Simulation summary

compound & symmetry & system & experimental value & functional & remark & result \\
\hline
Nb2ZnGa5 & Cmmm & on the lattice of Hf2ZnGa5 & - & PET-MAD-S 1.6 (machine-learned potential) & - & frequency of the lowest Γ-point optical mode (negative values denote imaginary frequencies) 62.93 1/cm \\
AlFe$_{9}$Zn$_{2}$ & P-3m1 & - & - & DFT-r2SCAN & - & ρ 7.566 g/cm3; mean nearest-neighbour (NN) spacing 2.574 Å; unit cell dimension a 5.151 Å; lattice constant c 6.306 Å; avg. distance from Zn to its 12 NNs 2.575 Å; avg. distance from Al to its 12 NNs 2.575 Å \\
ZrTiSi2O8 & Immm & on the lattice of ZrTiGe2O8 & - & G0W0+BSE & - & ground-state direct-exciton binding energy 0.438 eV \\
Rh$_{2}$Ta & Cmmm & - & - & DFT-r2SCAN & - & frequency of the lowest Γ-point optical mode (negative values denote imaginary frequencies) 86.69 1/cm \\
CdClO$_{2}$Sb & P2$_{1}$/m & - & - & PBEsol+D3(BJ) & - & average high-frequency dielectric constant 4.702; orientationally averaged refractive index in the long-wavelength limit 2.168 \\
Al$_{2}$InN$_{5}$Sc$_{2}$ & C2/m & - & - & PET-OMat-S (machine-learned potential) & - & volume 10.7 Å^3/atom \\
Cu$_{2}$O$_{5}$Zn$_{3}$ & R3m & constrained to the Cd$_{2}$Zn$_{3}$O$_{5}$ lattice & - & SevenNet-0 (machine-learned potential) & without LO-TO splitting & highest-frequency Γ mode without LO–TO splitting 381 1/cm \\
Al$_{4}$As$_{5}$Ga & Cm & - & - & DFT-PBEsol & - & reciprocal of the direction-averaged inverse hole effective mass 0.204 m0 \\
ZrTa5C6 & P-3m1 & - & - & DFT-r2SCAN & - & phonon-induced electrical resistivity parallel to the basal plane at 300 K 24.64 μΩ·cm; phonon-limited resistivity along the c axis at 300 K 26.21 μΩ·cm; electron-phonon coupling strength λ 0.834; electronic MFP λ$_{e}$ (T = 300 K) 3.980 nm \\
Ba$_{3}$Lu$_{2}$S$_{6}$ & I4/mmm & - & - & DFT-PBEsol & - & frequency of the lowest Γ-point optical mode (negative values denote imaginary frequencies) 30.73 1/cm; average high-frequency dielectric constant 5.587; orientationally averaged refractive index in the long-wavelength limit 2.364 \\
As$_{3}$In$_{5}$N$_{2}$ & Imm2 & - & - & PET-MAD-S 1.6 (machine-learned potential) & - & volume 22.4 Å^3/atom \\
Li$_{2}$MgS$_{4}$Sn & P2/m & - & - & HISS & - & electron effective mass m* 0.42 m0 \\
D019 Fe3Sn & P63/mmc & -0.5% uniaxial strain along [1-100] & unstrained Fe3Sn (P63/mmc): saturation moment per atom 1.7 μB (single crystal, 2 K, SQUID magnetometry) & DFT-r2SCAN & - & net magnetic moment μ 1.99 μ_B/atom \\
two-layer pseudowollastonite (CaO$_{3}$Si) & C2/c & +2% biaxial strain in (001), no Poisson relaxation & - & DFT-r2SCAN & - & mean nearest-neighbour (NN) spacing 1.753 Å; shortest bond length from O to its first coordination sphere 1.591 Å; distance from O to its farthest first-shell neighbor 1.673 Å \\
B$_{2}$HfZr & Amm2 & - & - & DFT-PBEsol & - & DOS near E$_{F}$ (about ±0.2 eV) 0.669 states/eV per atom; mean carrier speed at the Fermi energy 3.695 10⁵ m/s; isotropic shear modulus μ (Hill approximation) 145.6 GPa; E$_{Hill}$ 347.3 GPa; direction-averaged Drude plasma frequency 4.971 eV; product of resistivity and electron mean free path, averaged over directions 9.268 10⁻¹⁶ Ω m² \\
BiLu$_{2}$O$_{6}$Sb & R3 & +0.5% (0001) biaxial strain & - & DFT-PBEsol & - & frequency of the lowest Γ-point optical mode (negative values denote imaginary frequencies) 68.94 1/cm; average high-frequency dielectric constant 5.018; orientationally averaged refractive index in the long-wavelength limit 2.240; birefringence Δn (n$_{e}$ − n$_{o}$) -0.057 \\